In5Bi3 (I4/mcm): theory against experiment

Band gap. Calculations give 0.00 eV with optB88-vdW, 0.00 eV with PBE+D3, 0.00 eV with r²SCAN+rVV10, 0.00 eV with DFT (r2SCAN), 0.00 eV with DFT (PBEsol), 0.00 eV with DFT (PBE), 0.00 eV with r²SCAN+SOC, 0.00 eV with DFT-LDA and 0.00 eV with rSCAN. Measurements give 0 eV (tetragonal, a metal, no gap).

Lattice constant a. Calculations give 8.426 Å with DFT (PBE), 8.404 Å with DFT (r2SCAN) and 8.227 Å with DFT-LDA. Experiment gives 8.544 Å (X-ray powder diffraction).

Superconducting temperature. Calculations give 4.1 K with PBEsol + spin-orbit coupling, by Allen and Dynes formula, 3.8 K with PBEsol + spin-orbit coupling, by McMillan's formula and 3.7 K with PBEsol + spin-orbit coupling. Experiment gives 4.1 K (tetragonal).

Lattice constant c. Calculations give 13.11 Å with DFT (r2SCAN) and 12.77 Å with DFT-LDA. In the lab it is 12.68 Å (X-ray powder diffraction).